Calculated properties

| Compound | Space group | System | Theory | Remark | Atomic volume [Å³/atom] | expt. |
|---|---|---|---|---|---|---|
| SnGe3Se3Te | Pm | +2.4% biaxial strain in the (001) plane | rev-vdW-DF2 | - | 27 | - |
| Ni$_3$CoInBi | P$\bar{6}$m2, #187 | - | HISS+SOC | - | 14 | - |
| Fe$_3$Pt$_2$Co$_3$ | P$\bar{4}$m2, #115 | - | SevenNet-l3i5 (machine-learned potential) | - | 12 | - |
| Pt$_3$Cu$_2$ | R$\bar{3}$m, #166 | at 20 GPa | PBEsol | - | 13 | - |
| Ti$_3$Al$_7$ | C2/m, #12 | -1.2% biaxial strain in the (001) plane | PBEsol | - | 15 | - |
| calcium dicarbide (CaC$_2$) | P4$_2$/mnm, #136 | - | PBEsol | - | 17 | CaC2 (P-1): volume 16.32 Å³/atom (diffraction) |
| ZrMnPt2 | Pmmm | +0.5% biaxial strain in the (001) plane | PBEsol | not the ground state | 16 | - |
| W$_3$VS$_6$Se$_2$ | P3m1, #156 | at 1 GPa | r²SCAN+D3(BJ) | - | 18 | - |
| Cu$_2$CdPbTe$_4$ | I$\bar{4}$2m, #121 | - | N12 | - | 31 | - |
| MoAgCl$_6$ | R$\bar{3}$, #148 | +1% uniaxial strain along [1-100] | PBEsol | - | 23 | - |
| GaSbSe$_2$Te | P3m1, #156 | - | rev-vdW-DF2 | - | 26 | - |
| Pd$_6$SbTe$_2$ | I4mm, #107 | at 7.5 GPa | r2SCAN | - | 18 | - |
| ZB indium monophosphide | - | - | Vashishta (force field) | - | 25 | volume 25.41 Å³/atom (diffraction) |
| VNi | P4/nmm | - | r2SCAN | - | 12 | - |
| Ba$_2$Au$_2$Zn | C2/m, #12 | +1.6% biaxial strain in the (001) plane | r2SCAN | - | 31 | - |
| AgYTe$_2$ | I$\bar{4}$2d, #122 | - | TM | - | 36 | - |